Calculated properties

Hg3Se2Br2 (C2/m, No. 12); LAK; atomic volume: 31.9 Å^3/atom; vs expt.: volume = 28.79 Å³/atom (diffraction)
MnP-type PtGe; GGA-PBE; ΔHf: -0.47 eV atom⁻¹; vs expt.: formation enthalpy = -91 kJ/mol (by direct synthesis calorimetry)
KYTe2O6 (Pnma, No. 62); HSE; unit-cell parameter a: 13.717 angstrom; c-axis lattice parameter: 8.868 angstrom; vs expt.: a = 13.563, b = 5.991, c = 8.56 Å (298 K, diffraction, on the paper's own axes)
AgInTe2 (I-42d); r2SCAN+D3; ΔHf: -0.34 eV atom⁻¹; vs expt.: formation enthalpy = -115 kJ/mol (at 298 K, by electromotive force measurements)
PrPt2 (Fd-3m); DFT-LDA; atomic volume: 18.8 Å^3/atom; vs expt.: volume = 19.09 Å³/atom (diffraction)
defect chalcopyrite Ga2HgS4 (I-4, No. 82); HSE; atomic volume: 23.1 Å^3/atom; vs expt.: volume = 22.21 Å³/atom (diffraction)
Ba5Nb4O15 (P-3m1); HSEsol; high-frequency dielectric constant: 4.45
CdTmCsTe3 (Cmcm, No. 63); r2SCAN0; atomic volume: 37.5 Å^3/atom; vs expt.: volume = 36.54 Å³/atom (293 K, diffraction)
Pt2Gd (Fd-3m, No. 227); PBE+D3 (remark: in its own antiferromagnetic order); magnetization M: 0.00 Bohr magnetons per atom; vs expt.: net moment = 2.33 μB/atom (roughly, by magnetic measurements)
wurtzite CdS; r2SCAN+D4; C33: 93.8 GPa; C44: 14.4 GPa; C66: 15.7 GPa; vs expt.: C33 = 93.97 GPa (quoted from Bolef et al.), C44 = 15.04 GPa (hexagonal, single crystal, constant electric field), C66 = 16.2 GPa (hexagonal, class 6mm)
Ti4O7 (P-1, No. 2); GGA-PBEsol; spin moment at the Ti site: 0.21 Bohr magnetons
Cr2Ca3Si3O12 garnet; HSE; calculated bandgap energy: 5.39 eV